When GaAl$_{3}$As$_{3}$Sb (space group No. 25) is calculated with PBEsol, the volume is 24.4 Å³ per atom.
When CdVBi$_{2}$ (space group No. 166) is calculated with PBEsol, the volume is 24.0 Å³ per atom.
When TiMoGeSi$_{3}$ (space group No. 5) (-1.5% equibiaxial strain in (001)) is calculated with RPBE, the volume is 14.3 Å³ per atom.
When Hf$_{2}$ZrGeO$_{8}$ (space group No. 10) (-1.5% equibiaxial strain in (001)) is calculated with MACE-MPA-0 (machine-learned potential), the volume is 12.0 Å³ per atom.
When HfGeTe$_{4}$ (space group No. 36) (+0.75% equibiaxial strain in (010)) is calculated with rev-vdW-DF2, the volume is 30.5 Å³ per atom. As measured, unstrained HfGeTe4 (Cmc21) has a volume of 29.03 Å³/atom (290 K, diffraction).
When Gd$_{2}$CoTiO$_{6}$ (space group No. 225) is calculated with PET-OMat-S (machine-learned potential), the volume is 11.5 Å³ per atom.
We ran PBE on thiospinel cobalt(II,III) sulfide and found that its volume is 14.3 Å³ per atom. As measured, it has a volume of 14.91 Å³/atom (diffraction).
We ran PBE on CsCl-type ruthenium monosilicide (space group No. 221) (external pressure of 3 GPa) and found that its volume is 12.6 Å³ per atom.
We ran PET-OMAD-S (machine-learned potential) on W$_{3}$Mo$_{2}$ (space group No. 12) (+2% equibiaxial strain in (010)) and found that its volume is 15.9 Å³ per atom.
When Ta$_{2}$NbCN$_{2}$ (space group No. 156) is calculated with PET-OMAD-S (machine-learned potential), the volume is 10.9 Å³ per atom.
We ran PBE on W$_{2}$MoO$_{9}$ (space group No. 65) (+1% equibiaxial strain in (001)) and found that its volume is 15.6 Å³ per atom.
When Li$_{2}$CrGeO$_{5}$ (space group No. 31) is calculated with PBE+U, the volume is 10.9 Å³ per atom.
We ran revPBE+D3(BJ) on Ba$_{3}$Ca$_{3}$GaBiO$_{2}$ (space group No. 115) and found that its volume is 27.3 Å³ per atom.
We ran r2SCAN on famatinite Ga$_{3}$AlAs$_{4}$ (+1.5% equibiaxial strain in (100)) and found that its volume is 23.2 Å³ per atom.
We ran PBE on B2 AlRu and found that its volume is 13.5 Å³ per atom. As measured, it has a volume of 13.39 Å³/atom (diffraction).
We ran r2SCAN on AgAlTe2 (space group I-42d) and found that its volume is 30.7 Å³ per atom. Experiment gives it a volume of 29.31 Å³/atom (diffraction).
We ran r2SCAN on elpasolite Cs2NaYBr6 (space group Fm-3m) and found that its volume is 36.5 Å³ per atom. When Cs2NaYBr6 (Fm-3m) is measured, the volume is 36.12 Å³/atom (diffraction).
When W$_{3}$Mo (space group No. 10) (-1.6% equibiaxial strain in (100)) is calculated with EAM (force field), the volume is 15.6 Å³ per atom.
We ran PBEsol on PtNiSi$_{2}$ (space group No. 31) and found that its volume is 13.5 Å³ per atom.
When ZrAl$_{2}$Sn (space group No. 25) (uniaxial strain ε = +2% along [100]) is calculated with PBEsol, the volume is 19.9 Å³ per atom.
We ran PBE on TiHfNb$_{3}$Ru$_{5}$ (space group No. 6) and found that its volume is 15.9 Å³ per atom.
When 1T-Li$_{2}$MnO$_{2}$ is calculated with PBEsol+U, the volume is 9.3 Å³ per atom. In experiments on it, the volume is 9.38 Å³/atom (diffraction).
When gallium monophosphide (GaP) (space group No. 187) is calculated with PBE+D3(BJ), the volume is 17.2 Å³ per atom. Experiment gives GaP (F-43m) a volume of 20.24 Å³/atom (diffraction).
When HfTiS$_{4}$ (space group No. 164) is calculated with optB88-vdW, the volume is 20.9 Å³ per atom.